Computed values

InAlBAs3 [P3m1] was studied in MACE-MPA-0 (machine-learned potential), where its VRH shear modulus G equals 25.67 GPa, its Hill Young's modulus E$_H$ equals 68.53 GPa, its elastic constant C$_{11}$ equals 104.7 GPa, its elastic constant C$_{12}$ equals 53.37 GPa, its elastic constant C$_{13}$ equals 44.77 GPa and its elastic constant C$_{33}$ equals 128.5 GPa.
Within MACE-MPA-0 (machine-learned potential), Ni$_3$PdSi$_4$ [#6] is found to have a VRH shear modulus G of 69.70 GPa, a Hill Young's modulus E$_H$ of 182.4 GPa and a Poisson's ratio (Voigt–Reuss–Hill average) of 0.308.
Within PBEsol, Cs$_2$Pd$_2$PtS$_4$ [#69] is found to have a VRH shear modulus G of 9.83 GPa, a Hill Young's modulus E$_H$ of 25.82 GPa, a maximum zone-centre vibrational frequency of the computational cell of 371.6 cm⁻¹, a mixing energy relative to Cs$_2$Pt$_3$S$_4$ and Cs$_2$Pd$_3$S$_4$ in the Fmmm structure of -2.922 meV/atom, a Poisson's ratio (Voigt–Reuss–Hill average) of 0.314 and a polycrystalline longitudinal elastic wave velocity v$_l$ of 2.528 km s⁻¹.
Within SevenNet-l3i5 (machine-learned potential), KGdOSe [#160] is found to have a VRH shear modulus G of 22.64 GPa, a Hill Young's modulus E$_H$ of 58.00 GPa, an elastic constant C$_{11}$ of 92.06 GPa, an elastic constant C$_{12}$ of 41.13 GPa, an elastic constant C$_{13}$ of 17.83 GPa and an elastic constant C$_{33}$ of 69.71 GPa.
3R-molybdenum disulfide [#160] was studied in GFN1-xTB (tight binding) (remark: doubtful: it relaxed to a cell whose proportions differ from the given one's by over 8%), where its VRH shear modulus G equals 26.23 GPa, its Hill Young's modulus E$_H$ equals 67.54 GPa, its elastic constant C$_{11}$ equals 151.2 GPa, its elastic constant C$_{12}$ equals 44.15 GPa, its elastic constant C$_{13}$ equals 12.45 GPa and its elastic constant C$_{33}$ equals 75.32 GPa. Experiment gives MoS2 (R3m) a C33 of 48.32 GPa (3-layer polytype, Raman interlayer breathing modes). Experiment gives MoS2 (phase not stated) a Young's modulus of 270 GPa (ultrathin 2D layer).
Within PET-OMat-S (machine-learned potential), Pt$_6$Si$_3$Ge [#12] is found to have a VRH shear modulus G of 65.10 GPa, a Hill Young's modulus E$_H$ of 175.3 GPa, a maximum zone-centre vibrational frequency of the computational cell of 369.8 cm⁻¹, a mixing energy relative to Pt$_3$Ge$_2$ and Pt$_3$Si$_2$ in the Cmcm structure of -4.012 meV/atom, a Poisson's ratio (Voigt–Reuss–Hill average) of 0.346 and a polycrystalline longitudinal elastic wave velocity v$_l$ of 4.424 km s⁻¹.
ZnI$_2$O$_6$ [#143] was studied in SevenNet-l3i5+D3(BJ) (machine-learned potential), where its VRH shear modulus G equals 20.28 GPa, its Hill Young's modulus E$_H$ equals 51.93 GPa, its elastic constant C$_{11}$ equals 87.42 GPa, its elastic constant C$_{12}$ equals 45.65 GPa, its elastic constant C$_{13}$ equals 23.64 GPa and its elastic constant C$_{33}$ equals 38.32 GPa.
FePd$_3$ [#47] was studied in MACE-MPA-0 (machine-learned potential), where its VRH shear modulus G equals 60.17 GPa and its Hill Young's modulus E$_H$ equals 160.9 GPa.
HfZrNbN$_3$ [#44] was studied in PET-MAD-S 1.6 (machine-learned potential), where its VRH shear modulus G equals 98.80 GPa, its Hill Young's modulus E$_H$ equals 259.4 GPa, its Poisson's ratio (Voigt–Reuss–Hill average) equals 0.313, its polycrystalline longitudinal elastic wave velocity v$_l$ equals 6.118 km s⁻¹, its transverse sound velocity v$_t$ of the polycrystalline aggregate equals 3.193 km s⁻¹ and its Debye temperature Θ$_D$ from the average sound velocity equals 470.4 K.
Within PBE+D3(BJ), WMoSe2S2 [P3m1] is found to have a VRH shear modulus G of 46.04 GPa, a Hill Young's modulus E$_H$ of 110.4 GPa, a mixing energy relative to WMoSe$_4$ and WMoS$_4$ in the P$\bar{6}$m2 structure of 4.854 meV/atom and a Poisson's ratio (Voigt–Reuss–Hill average) of 0.199.
Within MACE-MPA-0 (machine-learned potential), ScCuTe2 [P3m1] is found to have a VRH shear modulus G of 22.18 GPa, a Hill Young's modulus E$_H$ of 58.91 GPa, an elastic constant C$_{11}$ of 89.81 GPa, an elastic constant C$_{12}$ of 43.44 GPa, an elastic constant C$_{13}$ of 38.80 GPa and an elastic constant C$_{33}$ of 92.35 GPa.
Within r2SCAN, Sc$_3$InN$_4$ [#221] is found to have a VRH shear modulus G of 144.4 GPa, a Hill Young's modulus E$_H$ of 351.1 GPa, a mixing energy relative to ScN and InN in the Fm$\bar{3}$m structure of 47.09 meV/atom, a Poisson's ratio (Voigt–Reuss–Hill average) of 0.215, a polycrystalline longitudinal elastic wave velocity v$_l$ of 8.576 km s⁻¹ and a transverse sound velocity v$_t$ of the polycrystalline aggregate of 5.165 km s⁻¹.
Within PET-OMat-S (machine-learned potential), YScInN$_3$ [#12] is found to have a VRH shear modulus G of 97.45 GPa, a Hill Young's modulus E$_H$ of 243.2 GPa, a Poisson's ratio (Voigt–Reuss–Hill average) of 0.248, a polycrystalline longitudinal elastic wave velocity v$_l$ of 6.892 km s⁻¹, a transverse sound velocity v$_t$ of the polycrystalline aggregate of 3.990 km s⁻¹ and a Debye temperature Θ$_D$ from the average sound velocity of 558.7 K.
AlGaP2O8 [C2] was studied in MACE-MPA-0 (machine-learned potential), where its VRH shear modulus G equals 25.69 GPa, its Hill Young's modulus E$_H$ equals 49.79 GPa, its mixing energy relative to GaPO$_4$ and AlPO$_4$ in the C2221 structure equals -1.909 meV/atom, its Poisson's ratio (Voigt–Reuss–Hill average) equals -0.031, its polycrystalline longitudinal elastic wave velocity v$_l$ equals 4.468 km s⁻¹ and its transverse sound velocity v$_t$ of the polycrystalline aggregate equals 3.206 km s⁻¹.
Ag$_3$In$_4$ [#38] was studied in PET-OMat-S (machine-learned potential), where its VRH shear modulus G equals 7.91 GPa, its Hill Young's modulus E$_H$ equals 22.46 GPa and its Poisson's ratio (Voigt–Reuss–Hill average) equals 0.420.
SnSiGeO$_6$ [#1] was studied in rigid-ion Morse (force field), where its VRH shear modulus G equals 13.04 GPa, its Hill Young's modulus E$_H$ equals 29.43 GPa, its maximum zone-centre vibrational frequency of the computational cell equals 1003 cm⁻¹, its mixing energy relative to SnSi$_2$O$_6$ and SnGe$_2$O$_6$ in the C2 structure equals 4.650 meV/atom, its Poisson's ratio (Voigt–Reuss–Hill average) equals 0.128 and its polycrystalline longitudinal elastic wave velocity v$_l$ equals 2.917 km s⁻¹.
Within GFN1-xTB (tight binding), Al$_{12}$P$_{10}$SbAs [#38] is found to have a VRH shear modulus G of 32.60 GPa, a Hill Young's modulus E$_H$ of 82.27 GPa, a maximum zone-centre vibrational frequency of the computational cell of 419.7 cm⁻¹ and a mixing energy relative to Al$_6$P$_5$As and Al$_6$P$_5$Sb in the Pmm2 structure of 0.007 meV/atom.
Sc$_5$InN$_6$ [#12] was studied in PET-MAD-S 1.6 (machine-learned potential), where its VRH shear modulus G equals 144.9 GPa and its Hill Young's modulus E$_H$ equals 347.2 GPa.
ScInAlGaO$_6$ [#146] was studied in MACE-MPA-0 (machine-learned potential), where its VRH shear modulus G equals 80.61 GPa, its Hill Young's modulus E$_H$ equals 210.8 GPa, its elastic constant C$_{11}$ equals 312.1 GPa, its elastic constant C$_{12}$ equals 144.8 GPa, its elastic constant C$_{13}$ equals 109.4 GPa and its elastic constant C$_{33}$ equals 297.7 GPa.
NbMoN$_2$ [#187] was studied in PET-MAD-S 1.6 (machine-learned potential), where its VRH shear modulus G equals 135.6 GPa, its Hill Young's modulus E$_H$ equals 347.5 GPa, its elastic constant C$_{11}$ equals 424.8 GPa, its elastic constant C$_{12}$ equals 202.8 GPa, its elastic constant C$_{13}$ equals 153.7 GPa and its elastic constant C$_{33}$ equals 515.6 GPa.
Within PBE, SrCaTi$_2$O$_6$ [#225] is found to have a VRH shear modulus G of 106.0 GPa and a Hill Young's modulus E$_H$ of 264.3 GPa.
SiGe$_7$ [#215] was studied in PET-MAD-S 1.6 (machine-learned potential), where its VRH shear modulus G equals 39.52 GPa, its Hill Young's modulus E$_H$ equals 98.63 GPa, its mixing energy relative to Si and Ge in the Fd$\bar{3}$m structure equals 1.223 meV/atom, its Poisson's ratio (Voigt–Reuss–Hill average) equals 0.248, its Vickers hardness predicted by an empirical model equals 5.968 GPa and its polycrystalline longitudinal elastic wave velocity v$_l$ equals 4.885 km s⁻¹.
Within SevenNet-0 (machine-learned potential), KMnS$_2$ [#15] is found to have a VRH shear modulus G of 3.12 GPa, a Hill Young's modulus E$_H$ of 8.37 GPa, a Poisson's ratio (Voigt–Reuss–Hill average) of 0.343, a polycrystalline longitudinal elastic wave velocity v$_l$ of 2.226 km s⁻¹, a transverse sound velocity v$_t$ of the polycrystalline aggregate of 1.089 km s⁻¹ and a Debye temperature Θ$_D$ from the average sound velocity of 124.6 K.
CoNi$_2$Cu [#25] was studied in EAM (force field), where its VRH shear modulus G equals 75.53 GPa, its Hill Young's modulus E$_H$ equals 197.0 GPa, its Poisson's ratio (Voigt–Reuss–Hill average) equals 0.304, its polycrystalline longitudinal elastic wave velocity v$_l$ equals 5.488 km s⁻¹, its transverse sound velocity v$_t$ of the polycrystalline aggregate equals 2.911 km s⁻¹ and its Debye temperature Θ$_D$ from the average sound velocity equals 433.3 K.
Within PBE, InAlSbAs [#156] (remark: doubtful: the k-mesh, or the interpolation on it, may be too coarse) is found to have a VRH shear modulus G of 23.20 GPa, a Hill Young's modulus E$_H$ of 60.02 GPa, an elastic constant C$_{11}$ of 80.95 GPa, an elastic constant C$_{12}$ of 39.16 GPa, an elastic constant C$_{44}$ of 19.82 GPa and a Poisson's ratio (Voigt–Reuss–Hill average) of 0.294.
Within MACE-MPA-0 (machine-learned potential), Zn$_2$HfGeO$_6$ [#146] is found to have a VRH shear modulus G of 85.59 GPa, a Hill Young's modulus E$_H$ of 218.9 GPa, a maximum zone-centre vibrational frequency of the computational cell of 708.8 cm⁻¹, a Poisson's ratio (Voigt–Reuss–Hill average) of 0.279, a polycrystalline longitudinal elastic wave velocity v$_l$ of 6.191 km s⁻¹ and a transverse sound velocity v$_t$ of the polycrystalline aggregate of 3.430 km s⁻¹.
Ga$_5$AlP$_3$As$_3$ [#6] was studied in PET-MAD-S 1.6 (machine-learned potential), where its VRH shear modulus G equals 44.06 GPa, its Hill Young's modulus E$_H$ equals 109.5 GPa, its Poisson's ratio (Voigt–Reuss–Hill average) equals 0.243, its Vickers hardness predicted by an empirical model equals 6.653 GPa, its polycrystalline longitudinal elastic wave velocity v$_l$ equals 5.397 km s⁻¹ and its transverse sound velocity v$_t$ of the polycrystalline aggregate equals 3.145 km s⁻¹.
ScAlN2 [C2] was studied in PBE, where its VRH shear modulus G equals 152.0 GPa and its Hill Young's modulus E$_H$ equals 369.0 GPa.
Within PET-MAD-S 1.6 (machine-learned potential), In$_2$Al$_5$GaAs$_5$N$_3$ [#6] is found to have a VRH shear modulus G of 47.82 GPa, a Hill Young's modulus E$_H$ of 121.8 GPa, a maximum zone-centre vibrational frequency of the computational cell of 690.1 cm⁻¹, a mixing energy relative to In$_2$Ga$_6$As$_5$N$_3$ and In$_2$Al$_6$As$_5$N$_3$ in the Pm structure of 1.233 meV/atom, a Poisson's ratio (Voigt–Reuss–Hill average) of 0.273 and a Vickers hardness predicted by an empirical model of 7.221 GPa.
Within PET-OMAD-S (machine-learned potential), Mg$_2$Al$_3$InS$_8$ [#166] is found to have a VRH shear modulus G of 30.02 GPa, a Hill Young's modulus E$_H$ of 79.73 GPa, a maximum zone-centre vibrational frequency of the computational cell of 396.8 cm⁻¹ and a mixing energy relative to MgIn$_2$S$_4$ and MgAl$_2$S$_4$ in the Fd$\bar{3}$m structure of 10.24 meV/atom.
Cd$_4$TeS$_3$ [#221] was studied in PET-OMat-S (machine-learned potential), where its VRH shear modulus G equals 29.31 GPa, its Hill Young's modulus E$_H$ equals 75.79 GPa, its maximum zone-centre vibrational frequency of the computational cell equals 186.9 cm⁻¹, its Poisson's ratio (Voigt–Reuss–Hill average) equals 0.293, its polycrystalline longitudinal elastic wave velocity v$_l$ equals 4.064 km s⁻¹ and its transverse sound velocity v$_t$ of the polycrystalline aggregate equals 2.200 km s⁻¹.
Within PET-OMat-S+D3(BJ) (machine-learned potential), Ag$_2$AlInCl$_8$ [#2] is found to have a VRH shear modulus G of 8.42 GPa, a Hill Young's modulus E$_H$ of 22.09 GPa, a maximum zone-centre vibrational frequency of the computational cell of 395.4 cm⁻¹, a mixing energy relative to AgAlCl$_4$ and AgInCl$_4$ in the C2/m structure of 2.265 meV/atom and a Poisson's ratio (Voigt–Reuss–Hill average) of 0.312.